When tetrakis(tert-butoxo)hafnium adsorbed on a full inhibitor layer of trimethoxy(propyl)silane (bound by Si(nPr)(OMe)3 + H* → SiC5H13O2* + CH4O; 2.5 per nm²) on amorphous HfO₂ film surface with an areal OH density of 6.7/nm² (surface cell area 1.19 nm², p = 10 Pa) is calculated with transition-state theory on rev-vdW-DF2//r2SCAN+rVV10 (remark: not checked against measurements; crowded by its periodic images; one patch of a glass that a learned potential made; with estimated vibrations), the lg θ_eq for molecular adsorption at 250 °C, with no reactions considered is -10.1. When CHCCHC_ad → 2 CHC_ad on Ru(10-11) is calculated with rev-vdW-DF2 (remark: this method missed its lab check), the activation energy from the adsorbed reactant is 0.92 eV. In the lab, K3Au5Tl (Imma) shows a = 5.595, b = 19.706, c = 8.43 Å (293 K, diffraction, on the paper's own axes). When K₃Au₅Tl [Imma, No. 74] (b > c > a) is calculated with r2SCAN, the unit-cell parameter a is 5.629 Å, the b-axis lattice constant is 19.933 Å and the cell length c is 8.462 Å. We ran B2GP-PLYP-D3(BJ)//ωB97X-D3(BJ) on the gas-phase dissociative ionization e⁻ + ReO3(OMe) → ReO2(OMe)⁺ + O + 2 e⁻ (remark: not checked against measurements) and found that its thermochemical onset at 0 K is 14.96 eV. We ran CCSD(T)//ωB97X-D3(BJ) on the gas-phase dissociative ionization e⁻ + AlH(tBu) → AlH⁺ + tBu + 2 e⁻ (remark: not checked against measurements) and found that its thermochemical onset at 0 K is 9.70 eV. When the reaction H* + H* → H2(g) (recombinative desorption) at the two atoms of one dimer (Si-H and Ge-H) on clean Si(001)-(2×1) apart from the reaction site (2.36 nm² simulation cell) is calculated with transition-state theory on RPBE//r2SCAN+rVV10 (remark: r2SCAN+rVV10 missed its lab check on barriers; a higher saddle may lie on the way; other bonds change too; the surface rearranged as it relaxed), the base-10 logarithm of the barrier-crossing rate constant in s⁻¹ at 400 °C is 0.3, the base-10 logarithm of the barrier-crossing rate constant in s⁻¹ at 600 °C is 3.3, the base-10 logarithm of the barrier-crossing rate constant in s⁻¹ at 800 °C is 5.3 and the base-10 logarithm of the barrier-crossing rate constant in s⁻¹ at 1000 °C is 6.6. We ran PBEsol ΔSCF on r2SCAN+rVV10 geometries on an Al atom (bonded to O and 2 C, and to O of the surface) of intact adsorbed AlMe2(OiPr) on Si(100)-(2×1), with one OH and one H on each dimer, and every OH on the same side of the row (coverage 0.85 per nm²) (remark: not checked against measurements) and found that its Al 2p3/2 core-level shift relative to Al bonded to O and 2 C in gas-phase AlMe2(OiPr) is -2.10 eV. We ran PBE0-D3(BJ) on the gas-phase reaction WHCl5 → WCl5 + H and found that its W-H bond distance to the departing ligand in the reactant complex is 1.655 Å, its total Wiberg-Mayer bond index to the leaving ligand is 0.76, its relaxed bond stiffness (inverse compliance) of the bond being cleaved is 264 N/m, its Bader charge of the leaving ligand in the reactant is -0.15 e and its vertical bond dissociation energy, electronic energy only is 220 kJ mol⁻¹. We ran B2GP-PLYP-D3(BJ)//ωB97X-D3(BJ) on the CH₂F + Cl⁺ + 2e⁻ channel in the electron ionization of gas-phase CH₂FCl (remark: this method's mean absolute error is over its lab check's limit) and found that its thermochemical onset at 0 K is 16.37 eV. We ran r2SCAN on a Ga atom (neighbours O at 1.82, 1.85 and 1.92 Å; H at 1.61 Å; nearest metal Zn at 2.79 Å; 1.61 Å from the defect) at an O vacancy holding one H (charge +1; as H on metal; the missing O was bonded to 1 Ga and 2 Zn; nearest metals Ga at 1.9 Å, Zn at 2.0 Å, Zn at 2.8 Å, Zn at 3.0 Å and Zn at 3.3 Å) in amorphous oxide with a metal composition of In:Ga:Zn = 2:1:1 (remark: not checked against measurements; a learned potential made the glass; without the cell's charged background, about 0.2 eV higher per unit of positive charge; with the core hole its sign may differ) and found that its Ga 1s XPS binding energy shift (initial-state approximation) referenced to the mean of all Ga sites in the defect-free film is 0.74 eV and its Ga 1s binding energy shift in the initial-state approximation, relative to the same atom without the defect is 0.51 eV. We ran HSE06 on L21 ScPd₂Ga (cell and coordinates from the r²SCAN meta-GGA) (remark: the lattice has imaginary phonons at 295 K in one or more functionals) and found that its product of bulk resistivity and electron mean free path, ρ₀λ, for constant mean free path is 9.42 ×10⁻¹⁶ Ω m². We ran r2SCAN+rVV10 on the band of the O-H stretch of OH bonded to Si (the lower in wavenumber of 2 such; one mode per cell) on a-Si₂N₂O surface (1.7 NH₂ nm⁻², 3.4 OH nm⁻², 3.4 NH nm⁻²) (slab model with a cell area of 1.2 nm²) (remark: such values missed their lab check in r2SCAN+rVV10; one small patch, and a learned potential made the glass) and found that its band position (harmonic approximation) is 3750 cm-1, its anharmonic wavenumber ν̃_anh (Morse approximation) is 3555 cm-1 and its harmonic freq. (deuterated, H → D) is 2730 cm-1. When a Zn atom (bonded to 4 O; 2.86 Å from the defect) at an O vacancy (charge +2; the missing O was bonded to 1 Ga and 2 Zn; nearest metals Ga at 2.3 Å, Zn at 2.9 Å, Ga at 2.9 Å, Zn at 2.9 Å and Ga at 3.3 Å) in gallium zinc oxide (amorphous, 5 Ga per 1 Zn) is calculated with r2SCAN (remark: not checked against measurements; a learned potential made the glass; without the cell's charged background, about 0.2 eV higher per unit of positive charge; with the core hole its sign may differ), the Zn 1s XPS binding energy shift (initial-state approximation) referenced to the mean of all Zn sites in the defect-free film is 0.47 eV and the Zn 1s binding energy shift in the initial-state approximation, relative to the same atom without the defect is 0.54 eV. We ran r2SCAN+rVV10 on Pt adatom on free-standing 1H-MoS₂ monolayer with a MoS_6 vacancy, one Mo removed with all six nearest S (at its final position after adsorption) (remark: this method missed its lab check) and found that its distance from the sheet's mid-plane is 0.00 Å. When a free-standing ZrO₂ slab (parent phase: polar orthorhombic Pca21, orientation: (111), cation layers: 5) (polar c axis, coverage of 6 H₂O per 46 Å² on each face) is calculated with r2SCAN+rVV10 (remark: the same calculation in HSE06 missed its lab check; some molecules are loosely bound and turn easily; sensitive to the arrangement of H; the k-mesh can miss a band edge), the ionisation energy I from bulk E_v at the surface with positive bound charge is 5.07 eV and the depth of the bulk valence band maximum below the vacuum level of the negative polar face is 7.82 eV. When P substituting for Mo at the coincidence interface of tetragonal MoSi₂(110) with Ti-terminated TiN(111) (0.71 nm² of interface per solute atom, surface cell ratio 4:9, relative rotation 0.1°, residual TiN strain 0.9% / 0.6%) is calculated with r2SCAN (remark: not checked against measurements; an idealized interface, with no sites tried inside the TiN), the ΔE_seg for the lowest-energy segregation site, bulk MoSi₂ substitutional reference (negative = attractive) is -4.00 eV.